formula & symmetry & case & experimental value & method & remark & result \\
\hline
hexagonal Y₅Ge₃ & P6₃/mcm & - & - & rMS-RPBEl & - & electronic density of states near the Fermi level (within about 0.4 eV) 0.565 states/eV per atom \\
rock-salt BiPu & - & - & ordered moment 0.5 μB (for Pu) & BEEF-vdW & not the ground state & electronic density of states near the Fermi level (within about 0.4 eV) 3.381 states/eV per atom; near-EF spin polarization 87.45 %; maximum local spin moment 5.224 Bohr magnetons \\
trigonal MoN & P3m1 & W_Mo, on 1 of 18 sublattice sites & - & HSE06 & - & electronic density of states near the Fermi level (within about 0.4 eV) 0.463 states/eV per atom \\
A15 PdV₃ & - & Ca_V, on 1 of 24 sublattice sites & - & HSE06 & - & electronic density of states near the Fermi level (within about 0.4 eV) 0.785 states/eV per atom \\
trigonal Pt₃Zr₂Se₁₀ & P-3m1 & - & - & r²SCAN+rVV10 & - & electronic density of states near the Fermi level (within about 0.4 eV) 0.131 states/eV per atom \\
Hf4SiN3 & P63/mmc & O substituting for N (site 1 of 2), 1 in 18 & - & GGA-PBEsol & doubtful: the k-mesh, or the interpolation on it, may be too coarse & electronic density of states near the Fermi level (within about 0.4 eV) 0.375 states/eV per atom \\
tetragonal Ru₂PuSi₂ & I4/mmm & - & - & r²SCAN & - & electronic density of states near the Fermi level (within about 0.4 eV) 0.838 states/eV per atom; near-EF spin polarization 36.51 %; maximum local spin moment 5.037 Bohr magnetons \\
Mo6IrCu & Pm-3 & Ag substituting for Cu, 1 in 4 & - & HSE06 & - & electronic density of states near the Fermi level (within about 0.4 eV) 0.763 states/eV per atom \\
monoclinic ZnAg₂Ca₃ & C2/m & - & - & r²SCAN & - & electronic density of states near the Fermi level (within about 0.4 eV) 0.680 states/eV per atom \\
Ta3Nb4CN6 & P3m1 & - & - & HSE06 & - & electronic density of states near the Fermi level (within about 0.4 eV) 0.184 states/eV per atom; Voigt–Reuss–Hill shear modulus 250.8 GPa; modulus of elasticity (Hill average) 607.8 GPa; C11 673.7 GPa; C12 198.8 GPa; C13 134.8 GPa \\
tetragonal Ni₅CuTe₈ & I-4m2 & - & - & AM05 & - & electronic density of states near the Fermi level (within about 0.4 eV) 0.644 states/eV per atom \\
MAX-phase GaTi₂C & - & Cu_Ga, x_Cu = 25% & - & HSE06 & - & electronic density of states near the Fermi level (within about 0.4 eV) 0.360 states/eV per atom \\
RhPd2In4 & I4/mmm & neutral Rh-on-In antisite, 28-atom cell & - & r²SCAN & - & electronic density of states near the Fermi level (within about 0.4 eV) 0.433 states/eV per atom \\
Sr2Pt4Si3 & C2 & - & - & HSE06 & - & electronic density of states near the Fermi level (within about 0.4 eV) 0.436 states/eV per atom \\
hexagonal Nb₂Ta₃N₅ & P-6m2 & Ta_Nb⁰, supercell size: 40 atoms & - & GGA-PBEsol & - & electronic density of states near the Fermi level (within about 0.4 eV) 0.114 states/eV per atom \\
Rh6CuAl5 & C2/m & - & - & LDA & - & electronic density of states near the Fermi level (within about 0.4 eV) 0.282 states/eV per atom \\